Calculated properties

Crystal  Symmetry  Case  experiment  Theory  Remark  Result
CuPt-ordered In0.5Ga0.5P  R3m  (10-10) plane strained biaxially by +2%  -  PET-OMat-S+D3(BJ) (machine-learned potential)  -  cell volume per atom 23 A^3/atom
HfPt2Cu  P4/mmm  -  -  MACE-MPA-0 (machine-learned potential)  -  compression modulus 208 GPa
ZnSnS2  Pmc21  -  -  LDA  doubtful: it includes the strain energy of another functional's geometry  formation energy -0.5 eV/atom
In5GaP5As  P3m1  (11-20) plane strained biaxially by +2%  -  PET-OMat-S (machine-learned potential)  -  cell volume per atom 27 A^3/atom
VPd2Cd  Cmmm  -  -  HSEsol  -  mean density of states in a window of roughly ±0.4 eV centred on EF 0.489 states/eV per atom
WMo2Pt  P4_2/mmc  -  -  HSE06  doubtful: it includes the strain energy of another functional's geometry  formation energy 0.0 eV/atom
Na2CdSnSe3S  P1  -  -  r2SCAN+D3(BJ)  doubtful: it includes the strain energy of another functional's geometry  energy relative to the composition-weighted average of Na2CdSnS4 and Na2CdSnSe4 in their I-4 forms 0.528 meV/atom
NbSiAs  P4/nmm  (110) plane strained biaxially by -1%  unstrained NbSiAs (P4/nmm): volume 16.04 Å³/atom (diffraction)  r²SCAN  -  cell volume per atom 16 A^3/atom
La3TeS2  P-3m1  -  -  PBEsol  -  single-crystal elastic constant C33 104.2 GPa; single-crystal elastic constant C44 62.89 GPa; Drude plasma energy ħω_p averaged over directions 3.730 eV; Drude plasma frequency for light polarized in the basal plane 3.760 eV; Drude plasma energy ħω_p along the c axis 3.670 eV; product of resistivity and electron mean free path, averaged over directions 18.81 10⁻¹⁶ Ω m²
VMo5Ge2  P-4m2  -  -  MACE-MPA-0 (machine-learned potential)  -  formation energy -0.2 eV/atom
K2YBiS4  P2/m  -  -  r²SCAN  without LO-TO splitting  highest phonon wavenumber at q = 0 (without LO–TO splitting) 267 cm⁻¹
MoRh  P2_1/m  -  MoRh (phase not stated): band gap 0 eV (a metal, no gap)  WC  -  calculated band gap 0.0 eV
Li2B2ZrO6  R-3m  -  -  PBEsol  -  orientationally averaged effective hole mass (harmonic average) 1.680 mₑ
InAl3AsSb3  Cm  -  -  HSE06  -  formation energy -0.3 eV/atom
CuAu-ordered CuAlSe2  P-4m2  -  -  r2SCAN+rVV10  without LO-TO splitting  highest phonon wavenumber at q = 0 (without LO–TO splitting) 377 cm⁻¹
Ag4Co  I4/m  -  -  PBEsol  -  formation energy 0.3 eV/atom
HfPtCuSi2  I-4m2  -  -  TM  -  formation energy -0.7 eV/atom
ScPtPdIn  F-43m  -3.6% biaxial strain in the (111) plane  -  rev-vdW-DF2  without LO-TO splitting  highest phonon wavenumber at q = 0 (without LO–TO splitting) 241 cm⁻¹
ordered ZnS0.2Te0.8  Imm2  -  -  LDA  -  calculated band gap 1.0 eV
Pt3Mg  Pm-3m  -  -  LDA  -  lowest zone-center optical phonon frequency (negative if imaginary) 123.8 cm⁻¹
In2B3P5  Imm2  -  -  PBEsol  -  Debye temperature derived from elastic moduli 472.8 K
NaAsSe2  R3m  -  NaAsSe2 (gamma, monoclinic Pc): band gap 1.87 eV (powder, 300 K, diffuse reflectance)  PBE0  -  calculated lowest direct band-gap energy E_dir 2.453 eV
MgCd3Se2Te2  Amm2  -  -  PBEsol  -  compression modulus 45 GPa
Ti5MoCo4  P4/mmm  +1.5% biaxial strain in the (110) plane  -  PBEsol  without LO-TO splitting  highest phonon wavenumber at q = 0 (without LO–TO splitting) 327 cm⁻¹
Ru4NiAu  P4/mmm  -  -  r²SCAN  -  mean density of states in a window of roughly ±0.2 eV centred on EF 1.036 states/eV per atom; spin polarisation near the Fermi level -9.78 %; maximum site-projected spin moment 0.636 μ_B
Mg2Pd3As  C2/m  -  -  PBEsol  -  calculated band gap 0.0 eV
Sc2HfInC  P4/mmm  [110] axis strained uniaxially by +1.5%  -  r²SCAN  -  average Poisson strain -0.258 %
zincblende InP  F-43m  -  cohesive energy 3.36 eV per atom (atomisation enthalpy)  AFQMC  -  cohesive energy 3.390 eV/atom
Rb2PdS2  Immm  [100] axis strained uniaxially by +1%  -  r²SCAN  -  longest S bond length in the first coordination shell 2.397 Å; average Poisson strain -0.258 %
ScGaZnO4  R3m  +0.75% biaxial strain in the (0001) plane  -  r²SCAN  without LO-TO splitting  highest phonon wavenumber at q = 0 (without LO–TO splitting) 665 cm⁻¹
Sc4RuAg3  P4/mmm  -  -  r2SCAN+SOC  -  formation energy -0.4 eV/atom
Zr6Ga2Al  P-62m  -  -  PBEsol  -  single-crystal elastic constant C33 138.3 GPa; single-crystal elastic constant C44 39.56 GPa; ν_VRH 0.343; polycrystalline longitudinal sound velocity 4.988 km/s; polycrystalline shear wave velocity 2.441 km/s; Debye temperature derived from elastic moduli 299.4 K